Simulation summary

1. Si2N2O (space group Cmc21), -1.5% uniaxial strain along [001]: PET-OMat-S (machine-learned potential) mean atomic volume 12.0 A^3/atom; vs expt.: unstrained Si2N2O (Cmc21): volume = 11.76 Å³/atom (diffraction)
2. LaPt4Al3 (space group No. 166): r2SCAN near-Fermi-level density of states (DOS, window half-width ≈ 0.2 eV) 0.255 states/eV per atom
3. Cd2GeSe4 (space group No. 121), +1.6% biaxial strain in the (001) plane: r2SCAN+D3(BJ)-ATM average electronic part of the relative permittivity 6.103, n_avg (long-wavelength limit, mean over directions) 2.470
4. AuCu3O2 (space group No. 3): r2SCAN (remark: without LO-TO splitting) ω_max(Γ) 657 cm^-1
5. SrTl (space group No. 221): PBEsol near-Fermi-level density of states (DOS, window half-width ≈ 0.2 eV) 0.567 states/eV per atom, average Fermi velocity 7.775 10⁵ m/s, G_VRH 17.62 GPa, E_VRH 44.19 GPa, stiffness matrix element C11 42.66 GPa, stiffness matrix element C12 23.56 GPa
6. K2Ca2I5Br (space group No. 38): r2SCAN me* 0.66 mₑ
7. Li3PSe4 (space group Pmn21): r2SCAN calculated density 3.291 g/cm^3, average nearest-neighbor distance ⟨dNN⟩ 2.327 angstrom, lattice constant a 8.185 angstrom, cell parameter along the b axis 6.921 angstrom, cell length c 6.550 angstrom, mean Li-site bond distance (CN = 6) 2.996 angstrom
8. SrMgBr2 (space group No. 166): PBEsol (remark: doubtful) me* 0.28 mₑ
9. ScIn2N3 (space group No. 36): AK13 me* 0.31 mₑ
10. CsLiSe (space group No. 187): HSE12 calculated energy gap 3.39 eV
11. Na2PtI6 (space group R-3): HSE06+D3(BJ) me* 1.35 mₑ
12. HfNbCr4 (space group No. 216): HSE06 νH 0.364, isotropic aggregate VP 5.910 km s⁻¹, aggregate shear-wave velocity VS 2.729 km s⁻¹, Debye characteristic temperature from elastic data 380.1 K